First-principles data

Experimentally, unstrained ZnAg2SiS4 (Pc) has an optical gap of 3.28 eV (at an unstated temperature, by diffuse reflectance spectroscopy). With DFT (LDA), we obtain for wurtzite-kesterite ZnAg₂SiS₄ (-1% uniaxial strain along [001]) a computed smallest direct gap of 1.929 eV.